Simulation summary

PET-MAD-S 1.6 (machine-learned potential) run on SiTi (space group I-4m2, no. 119) finished: volume per atom = 16 Å^3/atom
PBE+D3(BJ) run on ScB7N8 (space group Imm2, no. 44) finished: volume per atom = 10 Å^3/atom
PBEsol run on ZnGeN2 (space group R3m, no. 160), uniaxial [0001] strain of +2% finished: volume per atom = 12 Å^3/atom [measured: unstrained ZnGeN2 (Pna21): volume 11.40 Å³/atom (diffraction)]
optB88-vdW run on AgY (space group Pm-3m) finished: volume per atom = 24 Å^3/atom [measured: volume 23.70 Å³/atom (diffraction)]
revPBE+D3(BJ) run on rutile MgF2 (space group P4_2/mnm, no. 136) finished: volume per atom = 12 Å^3/atom [measured: volume 10.88 Å³/atom (diffraction)]
SevenNet-0 (machine-learned potential) run on ordered CdS0.5Se0.5 (space group P-6m2, no. 187) finished: volume per atom = 23 Å^3/atom
r2SCAN run on Hf2Sn3O10 (space group Cmmm) finished: volume per atom = 12 Å^3/atom
PBEsol run on HfV4C3 (space group P6_3/mmc, no. 194), at 5 GPa finished: volume per atom = 11 Å^3/atom
Stillinger-Weber (force field) run on Zn2HgS2Se (space group Cm) finished: volume per atom = 23 Å^3/atom
MACE-MPA-0 (machine-learned potential) run on Zr3Ta5C8 (space group R-3m, no. 166), uniaxial [0001] strain of -0.8% finished: volume per atom = 12 Å^3/atom
PBE run on Ca2V2O5 (space group Pbam, no. 55), uniaxial [100] strain of +2.4% (remark: not the ground state) finished: volume per atom = 12 Å^3/atom
PW91 run on CuAu-ordered GaAlN2 (space group P-4m2) finished: volume per atom = 11 Å^3/atom
MACE-MPA-0+D3(BJ) (machine-learned potential) run on BiSbTe2 (space group P3m1, no. 156) finished: volume per atom = 33 Å^3/atom
PET-MAD-S 1.6 (machine-learned potential) run on ordered Ga0.5In0.5N (space group R-3m, no. 166), -2.4% (0001) biaxial strain finished: volume per atom = 11 Å^3/atom
RPBE run on Ta2O5 (space group I4/mmm) finished: volume per atom = 20 Å^3/atom [measured: Ta2O5 (Pmmm): volume 12.73 Å³/atom (diffraction)]
PBEsol run on Ga3SbAs2 (space group P3m1, no. 156) finished: volume per atom = 25 Å^3/atom
PET-MAD-S 1.6 (machine-learned potential) run on PdAu (space group R-3m, no. 166), +2.25% (10-10) biaxial strain finished: volume per atom = 17 Å^3/atom
PBEsol run on NaSn3 (space group Pm-3m), -2.4% uniaxial strain along [001] finished: volume per atom = 25 Å^3/atom
r²SCAN+D3(BJ) run on ordered Ba0.5Sr0.5TiO3 (space group P4/mmm, no. 123), uniaxial [001] strain of +1% finished: volume per atom = 12 Å^3/atom
PBE run on In2AlP2As (space group P3m1, no. 156) finished: volume per atom = 25 Å^3/atom
PBE+D3(BJ) run on InSbSe3 (space group C2/m, no. 12) finished: volume per atom = 26 Å^3/atom
PET-OMat-S (machine-learned potential) run on Mg2Ag3In3 (space group P-6m2, no. 187), +1.2% (0001) biaxial strain finished: volume per atom = 21 Å^3/atom
rigid-ion Morse (force field) run on ordered Sn0.5Ge0.5O2 (space group Pmn2_1, no. 31), -1% (010) biaxial strain finished: volume per atom = 11 Å^3/atom
PET-MAD-S 1.6 (machine-learned potential) run on gamma-P3N5, uniaxial [001] strain of -3.6% finished: volume per atom = 9 Å^3/atom [measured: unstrained P3N5 (Imm2): volume 9.25 Å³/atom (diffraction)]